Within GGA-PBE, SnNi3 (Fm-3m, No. 225) is found to have a formation energy of -0.12 eV atom⁻¹. Experiment gives SnNi3 (LT, P63/mmc) a formation enthalpy of -93.8 kJ/mol (298 K).
Within BLYP, CrMo7N8 (P3m1, No. 156) (+3.6% (0001) biaxial strain, out-of-plane dimension fixed) (remark: doubtful: the average over energy may be far from the value at the Fermi level itself, and can even change the other way) is found to have a DOS near E_F (about ±0.4 eV) of 0.478 states/eV per atom.
Within r²SCAN, Ni3PdGe4 (Pm, No. 6) is found to have a DOS near E_F (about ±0.2 eV) of 0.320 states/eV per atom.
Sn2Fe3Mn3 (P-6m2, No. 187) was studied in r²SCAN (remark: doubtful: it includes the strain energy of another functional's geometry), where its formation energy equals 0.15 eV atom⁻¹.
Within GGA-PBEsol, CdHgZnS3 (Imm2) is found to have a m_e* of 0.08 m_0.
Fe2Si (P63/mmc) (at 6 GPa) was studied in revTPSS, where its DOS near E_F (about ±0.2 eV) equals 0.826 states/eV per atom, its electron spin polarization in an energy window around E_F equals -44.61 % and its highest spin magnetic moment among all atomic sites equals 2.081 Bohr magnetons.
ordered Ta0.5Nb0.5WC2 (P2/m, No. 10) (+1% (100) biaxial strain, out-of-plane dimension fixed) was studied in r²SCAN, where its calculated VBM–CBM gap equals 0.00 eV.
BeAl2P2S (P-6m2) was studied in PET-MAD-S 1.6+D3(BJ) (machine-learned potential) (remark: without LO-TO splitting), where its maximum zone-center phonon frequency (no LO-TO splitting) equals 898 1/cm.
ZnK6Se4 (P63mc, No. 186) was studied in r²SCAN, where its harmonic average of the effective mass of holes over crystal directions equals 1.171 m_0.
L12 Ir3Ta (Pm-3m, No. 221) was studied in GGA-PBE, where its bulk modulus B_0 equals 325 GPa.
NaPt3C (P6/mmm) was studied in SevenNet-0 (machine-learned potential) (remark: without LO-TO splitting), where its maximum zone-center phonon frequency (no LO-TO splitting) equals 483 1/cm.
Within GGA-PBEsol, HgCd5S6 (P3m1, No. 156) (+2.25% shear, axes [0001] and [11-20]) is found to have a m_e* of 0.09 m_0.
ordered Mg0.25Cd0.5Zn0.25S (P3m1, No. 156) was studied in GGA-PBEsol, where its cell length a equals 3.999 angstrom, its c-axis lattice parameter equals 13.16 angstrom, its ρ_calc equals 4.032 g cm⁻³, its mean nearest-neighbor separation equals 2.420 angstrom, its smallest first-neighbour distance of sulfur equals 2.320 angstrom and its first-shell S bond distance (max.) equals 2.520 angstrom.
hcp Y (P63/mmc) was studied in GGA-PBEsol, where its lowest zone-centre optic mode frequency (negative when imaginary) equals 88.22 1/cm.
Within PET-OMat-S (machine-learned potential), GaY2N3 (P-3m1, No. 164) (at 10 GPa) is found to have a VRH shear modulus G of 73.16 GPa, a modulus of elasticity (Hill average) of 195.7 GPa, an elastic stiffness constant C11 of 332.4 GPa, an elastic stiffness constant C12 of 162.8 GPa, an elastic stiffness constant C13 of 117.7 GPa and an elastic stiffness constant C33 of 345.7 GPa.
WC-type VN (under uniaxial strain of +3% in the [1-100] direction) was studied in RPBE, where its DOS near E_F (about ±0.2 eV) equals 0.160 states/eV per atom.
NbSi (Cmmm, No. 65) was studied in PET-OMAD-S (machine-learned potential), where its VRH shear modulus G equals 66.48 GPa, its modulus of elasticity (Hill average) equals 176.5 GPa, its Poisson's ratio (Hill) equals 0.328, its longitudinal wave velocity of the polycrystalline aggregate equals 6.315 km/s, its S-wave velocity of the polycrystalline material equals 3.198 km/s and its θ_D from the mean sound velocity equals 428.5 K.
Within MACE-MPA-0+D3(BJ) (machine-learned potential), Na2Bi2SO3 (Imm2) is found to have a volume per atom of 19.3 A^3/atom.
Within MACE-MPA-0 (machine-learned potential), ordered MgS0.25Se0.25Te0.5 (P3m1, No. 156) is found to have a VRH shear modulus G of 14.82 GPa, a modulus of elasticity (Hill average) of 39.97 GPa, an elastic stiffness constant C11 of 65.44 GPa, an elastic stiffness constant C12 of 35.83 GPa, an elastic stiffness constant C13 of 30.59 GPa and an elastic stiffness constant C33 of 70.43 GPa.
Ni2MgO3 (P-3m1, No. 164) was studied in r²SCAN, where its net spin moment equals 0.67 μB/atom.
A two-dimensional crystal of TaS2 (biaxial in-plane strain ε = +1.5%) was studied in GGA-PBEsol, where its work function Φ equals 5.08 eV.
Within rigid-ion Morse (force field), Zr3GeO8 (I-42m, No. 121) (under biaxial strain of +2.4% in the (001) plane) is found to have a volume per atom of 11.5 A^3/atom. Experimentally, unstrained Zr3GeO8 (I-42m) has a volume of 10.91 Å³/atom (diffraction).
ordered W0.25Mo0.75N (P-6m2, No. 187) (under biaxial strain of -3% in the (0001) plane) was studied in GGA-PBE, where its cell length a equals 2.775 angstrom, its c-axis lattice parameter equals 11.64 angstrom, its ρ_calc equals 11.29 g cm⁻³, its mean nearest-neighbor separation equals 2.138 angstrom, its smallest first-neighbour distance of nitrogen equals 2.115 angstrom and its first-shell N bond distance (max.) equals 2.232 angstrom.
Within PET-OMat-S (machine-learned potential), Y3C2Br (P-3m1, No. 164) (under biaxial strain of -1.5% in the (0001) plane) is found to have a lowest zone-centre optic mode frequency (negative when imaginary) of 63.62 1/cm.
TiHf2TaO8 (Pmmm) was studied in GGA-PBE (remark: doubtful: it includes the strain energy of another functional's geometry), where its formation energy equals -3.19 eV atom⁻¹.
L12 Ni3Cu was studied in revPBE, where its volume per atom equals 11.4 A^3/atom.
VNb3Se4Te4 (P3m1, No. 156) was studied in GGA-PBE, where its highest spin magnetic moment among all atomic sites equals 1.108 Bohr magnetons.
Within HSE06@PBE, Cd3S2Se (I-4m2, No. 119) is found to have a calculated E_g (direct) of 1.771 eV.
ordered In0.5Ga0.5S0.25Se0.75 (P3m1, No. 156) (-1.5% (0001) biaxial strain, out-of-plane dimension fixed) was studied in HSE06@PBE, where its calculated E_g (direct) equals 1.377 eV.
Within rev-vdW-DF2, Sn4C3Ge (R3m, No. 160) (under biaxial strain of +2.4% in the (0001) plane) is found to have a DOS near E_F (about ±0.2 eV) of 0.151 states/eV per atom.
A two-dimensional crystal of ordered W0.5Mo0.5Te2 was studied in GGA-PBE, where its conduction band minimum below the vacuum level equals 3.70 eV.
Within HSE06@PBE, ordered Sn0.25Ge0.75O2 (Pmmm, No. 47) is found to have a calculated VBM–CBM gap of 2.46 eV.